First-principles data

Crystal; Space group; System; Theory; Remark; Result; measured
triclinic TlNaKRbF6; P-1; -; r²SCAN; -; magnetization M 0.0 μ_B/atom; -
hexagonal Tc3C2; P6_3/mmc; -; r²SCAN; -; formation energy per atom 0.0 eV per atom; -
tetragonal Re2V; I4/mmm; -; r²SCAN; -; formation energy per atom -0.3 eV per atom; -
o'-P2O5; -; -; GW (G0W0 from r²SCAN); -; computed band gap E_g 9.4 eV; P2O5 (amorphous): optical gap = 8.6 eV (UV absorption edge)
Rh3Bi2; C2/m; -; r²SCAN+rVV10; -; average volume per atom 20 Å³/atom; -
tetragonal Zr2GaAsS2; P-4m2; -; r²SCAN; -; "volumetric mass density 6.08 g/cm^3; cohesion energy 5.22 eV per atom; DOS(E_F) 0.125 per eV per atom"; -
trigonal ordered ZnTe0.8Se0.2; P3m1; -; r²SCAN+rVV10; -; incompressibility 54 GPa; -
orthorhombic Ru3Th; Cmcm; -; PBEsol; -; magnetization M 0.0 μ_B/atom; -
monoclinic Sn4RhY4; C2/m; neutral vacancy on the tin sublattice; r²SCAN; -; ΔM_tot per vacancy 0.43 Bohr magnetons; -
monoclinic LiAs3O8; C2/c; -; r²SCAN+rVV10; -; energy relative to the most stable decomposition products 35 meV/atom; -
orthorhombic RuNiW2; Cmcm; neutral vacancy on the nickel sublattice; r²SCAN; -; ΔM_tot per vacancy 0.00 Bohr magnetons; -
ErScNi; Pmc21; interstitial H; r²SCAN; 4f moments left out; "single-atom hydrogen binding energy in the host 0.88 eV; excess volume of the cell with one added H atom over the pristine cell 1.5 Å³; change in total magnetic moment of the cell on adding one H atom 0.00 Bohr magnetons"; -
orthorhombic W3Ti; Immm; -; r²SCAN; -; "shear modulus μ 94 GPa; Young's modulus (Y) 251 GPa"; -
monoclinic AlCdAgTe3; Cm; -; r²SCAN+rVV10; -; "volumetric mass density 5.50 g/cm^3; energy relative to the most stable decomposition products 20 meV/atom; cohesion energy 3.04 eV per atom"; -
orthorhombic RhY8Se7 (0 1 0); Cmmm; -; r²SCAN; on the Y4RhSe3 side of (010), next to Rh and Y; "r2SCAN activation energy for N2 dissociation from the gas phase 0.08 eV; N2 dissociation barrier relative to the adsorbed molecule at the r2SCAN level 0.53 eV; r2SCAN dissociative adsorption energy of N2 (adjacent fragments) -1.32 eV"; -
cubic BiNaSe2; Fd-3m; -; r²SCAN+rVV10; -; formation energy per atom -0.9 eV per atom; -
orthorhombic AlZn8Mg7OF31; Cmm2; gap: HSE06; the Bethe-Salpeter equation (on r²SCAN's bands); -; "BSE binding energy of the lowest singlet exciton 0.982 eV; splitting between the lowest singlet and the first non-dark singlet 0.000 meV; ΔE_ST 43.5 meV"; -
cubic Sn3Os8Ti5; Pm-3m; -; r²SCAN+rVV10; -; formation energy per atom -0.5 eV per atom; -
monoclinic Si12O23; P2; -; r²SCAN; -; formation energy per atom -2.9 eV per atom; -
Li4Ca4Sb3As; P-62m; -; HSE06; -; computed band gap E_g 1.7 eV; -
triclinic CdMgGe2AsP3; P1; -; r²SCAN+rVV10; -; magnetization M 0.0 μ_B/atom; -
tetragonal Al2PI3; I-42d; -; HSE06; -; computed minimum vertical gap between the valence and conduction bands 2.85 eV; -
monoclinic AlNa3Te3; C2/m; -; r²SCAN+rVV10; -; average volume per atom 33 Å³/atom; AlNa3Te3 (P21/c): volume = 31.50 Å³/atom (diffraction)
trigonal GaFe2; P-3m1; -; r²SCAN; -; magnetization M 1.7 μ_B/atom; -